First-principles data

Q: What does rVV10 give for alpha-Fe?
A: The volume per atom is 11.4 A^3/atom.
In the lab, Fe (Im-3m) shows a volume of 11.78 Å³/atom (diffraction).

Q: What does GGA-PBEsol give for ordered Ga0.5Al0.5P0.5As0.5 (space group #160) ((11-20) in-plane biaxial strain of -1%)?
A: The softest optical mode frequency at q = 0 (negative if unstable) is 76.13 cm-1.

Task: estimate the LDA result for AlAsPY (space group #160) (same cell size and shape as InAlPAs).
Answer: softest optical mode frequency at q = 0 (negative if unstable) -40.36 cm-1

Q: What does PET-OMat-S (machine-learned potential) give for Si2Sn (space group #156)?
A: The volume per atom is 25.0 A^3/atom.